When the (010) WPt5 surface [Cmmm] (5.9 Å film) is calculated with PBEsol, the surface energy σ is 1.97 J/m^2.
We ran PBEsol on the (001) vanadium surface [Fd-3m] (8.0 Å film) and found that its work function is 3.60 eV. In the lab, V (Im-3m) shows a work function of 4.3 eV.
We ran r²SCAN on Ag3AsSe4 [Pmn2_1] and found that its volume is 25.3 Å³/atom.
When the (100) RhSnTe surface [P2_1/c] (11.8 Å film) is calculated with r2SCAN+rVV10, the ionization potential is 4.98 eV.
We ran LDA on the (0001) Pt3In surface [P6_3/mmc] (11.5 Å film) and found that its density of states within about 0.2 eV of the Fermi energy is 0.936 states/eV per atom.
We ran HSEsol on Pd5Sn [C2/m] and found that its density of states within about 0.2 eV of the Fermi energy is 0.377 states/eV per atom.
We ran HSE06 on LiNbO2 [P63/mmc] and found that its theoretical maximum bandgap in the neighbourhood of the Fermi energy is 2.422 eV and its theoretical energy gap between occupied and unoccupied states is 2.422 eV.
When a (110) film of TiMo2 (about 11 Å thick, with Nb for the outermost Ti) is calculated with PBEsol, the work function is 4.61 eV.